According to GGA-PBEsol, tetragonal NbP (space group I41md) (remark: doubtful: it includes the strain energy of another functional's geometry) has an E_form of -1.11 eV per atom.
At the GGA-PBEsol level, the (110) zinc blende FeN surface (d_slab = 5.9 Å) (remark: doubtful) shows an ionization potential of 5.21 eV.
At the LDA level, rhombohedral BiSbSTe2 (space group R3m) shows a direction-averaged hole mass m_h (harmonic mean) of 0.165 m_0.
At the r2SCAN+D3(BJ)-ATM level, the (100) tetragonal ZrBaO3 surface (space group I4/mcm) (d_slab = 11.9 Å) shows a surface energy per unit area of 1.47 J m⁻².
At the GGA-PBEsol level, trigonal Si2CGe (space group P3m1) shows an a-axis length of 3.417 Å, a cell parameter along the c axis of 5.926 Å, a mass per unit volume of 3.902 g/cc, an average distance from each atom to its closest neighbor of 2.032 Å and a minimum interatomic distance of 1.908 Å.
According to LDA, the (11-20) trigonal Ni2PdPtSi2 surface (space group P3m1) (d_slab = 3.9 Å) has a vacuum work function of 4.93 eV.
At the GGA-PBEsol level, the (10-10) surface of RuCu (space group R-3m) (5.3 Å film) shows an average distance from each atom to its closest neighbor of 2.495 Å, a slab thickness between the outermost nuclei of 4.298 Å and a minimum interatomic distance of 2.446 Å.
At the r²SCAN level, monoclinic InSc3Y2N6 (space group C2/m) shows an E_form of -1.73 eV per atom.
At the PET-OMAD-S (machine-learned potential) level, tetragonal AgLiCl2 (space group P4/mmm) (remark: without LO-TO splitting) shows a maximum zone-center phonon frequency (no LO-TO splitting) of 209 cm⁻¹.
According to rSCAN, orthorhombic ordered AlAs0.5Sb0.5 (space group Pmn21) (remark: doubtful: it includes the strain energy of another functional's geometry) has an E_form of -0.44 eV per atom.
At the WC level, beta-Si3N4 (space group P63/m) (remark: doubtful: it includes the strain energy of another functional's geometry) shows an E_form of -1.23 eV per atom. In the lab, it shows a formation enthalpy of -828 kJ/mol (powder, 298.15 K, fluorine combustion calorimetry).
According to GGA-PBE, a (010) film of Cd2SnO4 (about 10 Å thick, with Zn for the outermost Cd) has a calculated minimum direct band gap of 1.046 eV.
At the MS2 level, the Hf(Si)⁰ defect (site 2 of 2) in tetragonal TiHfSi2O8 (space group I-4m2) (vs. pure elements, 36 atoms/cell) (remark: doubtful: it includes the strain energy of another functional's geometry) shows an E_f of 1.10 eV.
According to PBE+D3(BJ), a freestanding sheet of monoclinic ordered MoS1.5Se0.5 (space group C2/m) (number of layers: 2) has an E_vac − E_CBM of 4.40 eV.
At the HSE06@PBE level, a freestanding sheet of tetragonal LiOH (space group P4/nmm) (number of layers: 3) shows a calculated band gap of 5.52 eV.
According to rSCAN, defect chalcopyrite ZnGa2Te4 (space group I-4) (remark: doubtful) has a CBM effective mass of 0.36 m_0.
According to PET-OMat-S (machine-learned potential), orthorhombic ordered AlP0.2As0.8 (space group Imm2) has a G_Hill of 40.87 GPa, a Young's modulus (Voigt–Reuss–Hill average) of 102.7 GPa, a Hill-averaged Poisson ratio of 0.256, a hardness (Vickers, empirical estimate) of 6.172 GPa, a polycrystalline longitudinal sound velocity of 6.087 km s⁻¹ and a S-wave velocity of the polycrystalline material of 3.485 km s⁻¹.
At the r²SCAN level, the As(Sn) defect (next to 4 Sn) in orthorhombic Sn2Si (space group Imma) (1 out of 20) shows a DOS within ~0.4 eV of E_F of 0.133 states/eV per atom.
According to LDA, a freestanding sheet of 4H-SnS2 (1L nanosheet) has an E_vac − E_CBM of 5.54 eV. As measured, SnS2 (P-3m1) has an electron affinity of 4.24 eV.
At the PET-OMAD-S (machine-learned potential) level, the (010) orthorhombic GeSi4C surface (space group Imm2) (d_slab = 3.6 Å) shows a surface energy per unit area of 1.08 J m⁻².
At the MACE-MPA-0+D3(BJ) (machine-learned potential) level, the (010) orthorhombic InLiSe2 surface (space group Pna21) (d_slab = 17.1 Å) shows a surface energy per unit area of 0.56 J m⁻².
At the LDA level, the (10-10) trigonal Zr2HfN3 surface (space group P-3m1) (d_slab = 5.5 Å) shows a surface energy per unit area of 3.12 J m⁻².
At the GGA-PBE level, orthorhombic Be3Cd2Mg3S8 (space group Cmm2) shows a direction-averaged hole mass m_h (harmonic mean) of 0.616 m_0.
According to PBE0, the Sb(Se) defect (site 2 of 3) in trigonal Ga3InTeSe3 (space group P3m1) (1 out of 12) (remark: doubtful) has a net μ_spin per cell of 0.010 μB and a max. atomic spin moment m_s of 0.002 μB.
At the HSE06+D3(BJ) level, monoclinic GaAl3In4S4Se4 (space group Pm) (remark: doubtful: it includes the strain energy of another functional's geometry) shows an E_mix (ref. InGaSSe and InAlSSe, both Pm) of -1.857 meV per atom.
At the vdW-DF-cx level, a freestanding sheet of orthorhombic GeS (1L nanosheet) shows a calculated band gap of 1.63 eV. Measurements on GeS (Pnma) find a band gap of 1.6 eV (nanostructure, 60 layers, absorption edge).
At the r²SCAN level, orthorhombic InAlSrS4 (space group Ama2) (remark: doubtful: it includes the strain energy of another functional's geometry) shows an E_mix (ref. SrIn2S4 and SrAl2S4, both Cccm) of 7.278 meV per atom.
At the revTPSS level, orthorhombic Al3Ni5 (space group Cmmm) (-2% biaxial strain in the (001) plane, {110} in the parent tetragonal cell) shows a DOS within ~0.4 eV of E_F of 0.455 states/eV per atom.
At the GGA-PBE level, the Al(Sn) defect (site 1 of 3) in monoclinic ordered Sn0.25Si0.75 (space group Cm) (16.7% Al-doped) shows a DOS within ~0.4 eV of E_F of 0.130 states/eV per atom.
According to HSE06@PBE, a freestanding sheet of matlockite-type BiOBr (1L nanosheet) has a calculated band gap of 3.37 eV. Experiment gives bulk BiOBr (P4/nmm) an optical gap of 2.84 eV (Tauc plot).
At the GGA-PBE level, the V(Hf)⁰ defect (site 2 of 3) in rhombohedral ZrHf3CN3 (space group R3m) (vs. pure elements, 32 atoms/cell) shows an E_f of 2.20 eV.
According to LDA, orthorhombic Hg3CdSe2Te2 (space group Cmm2) has an E_form of -0.23 eV per atom.